Simulation summary

orthorhombic BaO8SeV2 (space group Pnma), structure relaxed at the r²SCAN level
functional: B3LYP
theoretical E_gap: 3.55 eV
experiment: band gap = 2.13 eV (powder, UV-vis diffuse reflectance)

orthorhombic perovskite terbium orthoferrite
functional: revPBE+D3
remark: 4f levels left out
theoretical E_gap: 0.64 eV

B1 potassium bromide, after r2SCAN+rVV10 structural relaxation
functional: GLLB-SC
theoretical E_gap: 8.53 eV
experiment: band gap = 7.6 eV

LuCd4O(BO3)3 (space group Cm)
functional: B3LYP
theoretical E_gap: 3.91 eV